formula; space group; case; method; remark; V/N [A^3/atom]; measured
trigonal Mo2Se3Te; P3m1; (0001) biaxial strain, ε = -0.75%; PBE+D3(BJ); -; 20.5; -
HfCo2Si; P4/mmm; +0.5% uniaxial strain along [110]; CHGNet 0.3.0 (machine-learned potential); doubtful: it relaxed to a cell whose proportions differ from the given one's by over 8%; 13.2; -
layered perovskite La2Ag2Ti3O10; -; pressure: 7.5 GPa; PET-OMat-S (machine-learned potential); -; 12.1; La2Ag2Ti3O10 (I4/mmm) at ambient pressure: volume = 12.43 Å³/atom (diffraction)
cubic strontium titanium trioxide; Pm-3m; -; rigid-ion Morse (force field); -; 12.1; volume = 11.85 Å³/atom (diffraction)
tetragonal GeSb2Se2Te2; I-4m2; pressure: 4 GPa; DFT (LDA); -; 25.4; -
tetragonal NiMnSb; I-4m2; -; DFT-PBEsol; not the ground state; 16.5; NiMnSb (F-43m): volume = 17.29 Å³/atom (diffraction)
tetragonal indium(II) sulfide; I4/mcm; +0.75% strain applied along the [001] axis; DFT-PBE; -; 26.4; unstrained InS (Pnnm): volume = 23.29 Å³/atom (diffraction)
cadmoselite (cadmium(II) selenide); -; -; AM05; -; 29.1; volume = 28.05 Å³/atom (diffraction)
orthorhombic FeMnPtNi; Pmmm; (001) biaxial strain, ε = +3%; DFT-PBEsol; -; 12.6; -
fluorite-type MgF2; Fm-3m; -; PET-OMat-S (machine-learned potential); -; 10.4; MgF2 (P42/mnm): volume = 10.73 Å³/atom (diffraction)
B11 TiAg; P4/nmm; at 3 GPa; PET-OMat-S (machine-learned potential); -; 17.0; TiAg (P4/mmm) at ambient pressure: volume = 17.17 Å³/atom (diffraction)
TlAlPAs; Pmm2; -; DFT-PBE; -; 25.8; -
tetragonal zirconium silicon sulfide; P4/nmm; -; revPBE; -; 17.4; volume = 16.86 Å³/atom (diffraction)
Pb2Zr2N3F3; Pmmm; -; DFT (LDA); -; 14.4; -
InGaSeTe; R3m; +1.5% biaxial strain in the (0001) plane; DFT (LDA); -; 28.6; -
trigonal Cu2AsCl; P3m1; -; MACE-MPA-0 (machine-learned potential); -; 19.5; -
orthorhombic Ge2SSe; Amm2; -; rVV10; -; 22.9; -
body-centered tetragonal indium metal; -; -; DFT-PBE; -; 27.4; volume = 26.02 Å³/atom (diffraction)
Cd4S3Se; Pm; -; PET-OMat-S (machine-learned potential); -; 27.1; -
tetragonal CdHgSe2; P-4m2; -; MACE-MPA-0 (machine-learned potential); -; 30.7; -
alpha-quartz germanium(IV) oxide; P3221; -; DFT (LDA); -; 12.9; volume = 13.54 Å³/atom (298 K, diffraction)
Na2LiS3; Amm2; at 1.5 GPa; PET-OMat-S+D3(BJ) (machine-learned potential); -; 18.8; -
CuAu-ordered InGaSb2; P-4m2; -; DFT-PBE; -; 33.2; -
rhombohedral Ti5CN4; R-3m; (0001) biaxial strain, ε = -2%; DFT-PBEsol; -; 9.2; -